A neutral Se-on-W antisite (site 1 of 3) in ordered W<sub>0.75</sub>Mo<sub>0.25</sub>SSe [Pm, No. 6] (24-atom cell) was studied in r²SCANh (remark: doubtful), where its computed widest gap near the Fermi level equals 0.490 eV.
A neutral missing Zn atom (site 2 of 2) in Zn<sub>3</sub>SiGe<sub>2</sub>N<sub>6</sub> [C2/m, No. 12] (36-atom cell) was studied in HSE06, where its computed widest gap near the Fermi level equals 2.777 eV and its computed gap between filled and empty levels equals 0.000 eV.
A neutral P interstitial in InAl<sub>2</sub>P<sub>3</sub> [P3m1, No. 156] (24-atom cell) was studied in HSE06, where its computed widest gap near the Fermi level equals 0.487 eV and its computed gap between filled and empty levels equals 0.000 eV.
Within AM05, a neutral Ga vacancy in ScGaN2 [P3m1] (36-atom cell) is found to have a computed widest gap near the Fermi level of 1.655 eV and a computed gap between filled and empty levels of 0.203 eV.
Within HSE06@PBE, Ca<sub>3</sub>PbF<sub>8</sub> [Pm-3m, No. 221] is found to have a computed widest gap near the Fermi level of 6.473 eV and a computed gap between filled and empty levels of 6.473 eV.
A neutral missing H atom in beta-AlH<sub>3</sub> (64-atom cell) was studied in HSE06@PBE, where its computed widest gap near the Fermi level equals 1.315 eV, its computed gap between filled and empty levels equals 1.248 eV and its largest spin moment on one atom equals 0.078 μB. Measurements on undoped AlH3 (R-3c) find an optical gap of 3.72 eV (powder, UV-vis diffuse reflectance absorption edge).
Within PW91, Ge<sub>2</sub>As<sub>2</sub>Te<sub>5</sub> [P-3m1, No. 164] is found to have a computed widest gap near the Fermi level of 0.338 eV and a computed gap between filled and empty levels of 0.338 eV.
wurtzite CdTe was studied in HSE03, where its computed widest gap near the Fermi level equals 1.428 eV and its computed gap between filled and empty levels equals 1.428 eV. When CdTe (P63mc) is measured, the band gap is 1.47 eV (film, UV-Vis absorption).
Within PBE0@PBE, a neutral Sn-on-Si antisite (site 1 of 4) in ordered Sn<sub>0.0625</sub>Ge<sub>0.0625</sub>Si<sub>0.875</sub> [P-4m2, No. 115] (32-atom cell) is found to have a computed widest gap near the Fermi level of 1.324 eV and a computed gap between filled and empty levels of 1.324 eV.
Within PBEsol+D3, a substitutional N impurity at the O site (site 2 of 3) in thortveitite-type In<sub>2</sub>Ge<sub>2</sub>O<sub>7</sub> (14.3% N) is found to have a computed widest gap near the Fermi level of 0.423 eV and a computed gap between filled and empty levels of 0.423 eV. In the lab, undoped In2Ge2O7 (C2/m) shows a band gap of 4.43 eV.
ordered Sn<sub>0.75</sub>Si<sub>0.25</sub>O<sub>2</sub> [Cmmm, No. 65] was studied in HSE03, where its computed widest gap near the Fermi level equals 2.755 eV and its computed gap between filled and empty levels equals 2.755 eV.
Within PBE, SrSiN<sub>2</sub> [P2<sub>1</sub>/c, No. 14] is found to have a computed widest gap near the Fermi level of 2.923 eV and a computed gap between filled and empty levels of 2.923 eV. Measurements on it find a band gap of 4.2 eV (powder, diffuse reflectance).
The neutral H interstitial in ordered LiCl<sub>0.5</sub>Br<sub>0.5</sub> [P4/mmm, No. 123] (32-atom cell) was studied in HSE06@PBE (remark: doubtful), where its computed widest gap near the Fermi level equals 3.329 eV.
Within r²SCAN, a neutral Sn-on-Si antisite (site 4 of 4) in ordered Sn<sub>0.1</sub>Si<sub>0.4</sub>Ge<sub>0.5</sub> [Cm, No. 8] (30-atom cell) is found to have a computed widest gap near the Fermi level of 0.611 eV and a computed gap between filled and empty levels of 0.611 eV.
LaY<sub>2</sub>LuO<sub>6</sub> [P3m1, No. 156] was studied in HSE06, where its computed widest gap near the Fermi level equals 5.551 eV and its computed gap between filled and empty levels equals 5.551 eV.
KSnAs [P6<sub>3</sub>mc, No. 186] was studied in PBEsol, where its computed widest gap near the Fermi level equals 0.370 eV and its computed gap between filled and empty levels equals 0.370 eV. Experiment gives it a band gap of 0.65 eV (powder, diffuse reflectance).
Ba<sub>2</sub>SrTi<sub>3</sub>O<sub>9</sub> [Amm2, No. 38] was studied in PBE, where its computed widest gap near the Fermi level equals 2.050 eV and its computed gap between filled and empty levels equals 2.050 eV.
ordered MoS<sub>0.5</sub>Te<sub>1.5</sub> [P3m1, No. 156] was studied in PBE0@PBE, where its computed widest gap near the Fermi level equals 1.359 eV and its computed gap between filled and empty levels equals 1.359 eV.
A neutral Ce vacancy in CeZrO2S2 [R3m] (24-atom cell) was studied in PBE (remark: doubtful), where its computed widest gap near the Fermi level equals 0.302 eV.
MgAl<sub>7</sub>P<sub>8</sub> [P-4m2, No. 115] (far pair) was studied in PBE (remark: doubtful: the moment doesn't fit the electron count, so bands are partly filled on this k-mesh), where its computed widest gap near the Fermi level equals 1.452 eV and its computed gap between filled and empty levels equals 0.000 eV.
Within HSE06, Cs<sub>4</sub>TiGeCl<sub>12</sub> [R-3m, No. 166] is found to have a computed widest gap near the Fermi level of 3.672 eV and a computed gap between filled and empty levels of 3.672 eV.
Within r²SCAN, a neutral missing S atom (site 3 of 4) in W<sub>3</sub>S<sub>4</sub>Se<sub>2</sub> [Cm, No. 8] (27-atom cell) is found to have a computed widest gap near the Fermi level of 0.731 eV and a computed gap between filled and empty levels of 0.731 eV.
Cl substituting for S in Pb2TeS [R-3m] (1 in 7) was studied in PBEsol, where its computed widest gap near the Fermi level equals 0.476 eV and its computed gap between filled and empty levels equals 0.000 eV.
A neutral missing O atom in Ba<sub>2</sub>LaTaO<sub>6</sub> [R-3, No. 148] (40-atom cell) was studied in PBE, where its computed widest gap near the Fermi level equals 2.929 eV and its computed gap between filled and empty levels equals 0.447 eV.